{"formula": "AuCu3-type PrPt3", "xc": "DFT-PBEsol", "net magnetic moment [μB/atom]": 0.37}
{"formula": "HfZr5N6", "sg": "P-1", "case": "Pb substituting for Zr (site 2 of 3), 1 in 10", "xc": "DFT-PBEsol", "density of states within about 0.4 eV of the Fermi level [states/eV per atom]": 0.301}
{"formula": "Ga6AsN5", "sg": "P31m", "xc": "PET-MAD-S 1.6 (machine-learned potential)", "formation energy [eV/atom]": -0.47}
{"formula": "AlBSb2", "sg": "R3m", "case": "neutral Al_B, 28-atom cell", "xc": "DFT-r2SCAN", "density of states within about 0.4 eV of the Fermi level [states/eV per atom]": 0.034}
{"formula": "ZrTiSi2", "sg": "Pmn2_1", "xc": "MACE-MPA-0 (machine-learned potential)", "lowest optical phonon at the zone centre (negative if imaginary) [cm⁻¹]": 128.7}
{"formula": "Sn3SiGe4", "sg": "P3m1", "case": "neutral V_Ge (site 3 of 4), 32-atom cell", "xc": "DFT-PBEsol", "mean outward shift of the defect site's first shell of neighbours [Å]": -0.531, "largest shift of a host atom [Å]": 2.215}
{"formula": "Fe12SnPbBi2", "sg": "P-6m2", "xc": "PET-OMat-S (machine-learned potential)", "bulk modulus [GPa]": 82}
{"formula": "α-AlF3", "xc": "DFT-PBEsol", "lattice constant a [Å]": 4.946, "lattice constant c [Å]": 12.51, "lab value": "a = 4.925, c = 12.448 Å (VF3 type)"}
{"formula": "rock salt LuSe", "case": "(110) facet, 3.9 Å film", "xc": "DFT-PBE", "work function [eV]": 2.96}
{"formula": "Ge2Si", "sg": "I-4m2", "case": "(100) surface, 8.0 Å film, hydrogen-capped", "xc": "HSE03", "computed smallest direct gap [eV]": 1.723}
{"formula": "Na3AlP2", "sg": "C2/c", "case": "neutral Na_i, 24-atom cell, from the pure elements", "xc": "optB86b-vdW", "remark": "doubtful: it includes the strain energy of another functional's geometry", "formation energy [eV]": 1.05}
{"formula": "WS2", "sg": "P6_3/mmc", "case": "two-dimensional crystal, 3 layers", "xc": "DFT-HSE06", "ionization energy [eV]": 5.54, "lab value": "WS2 (R3m): ionisation energy = 5.74 eV (film, 1 layer)"}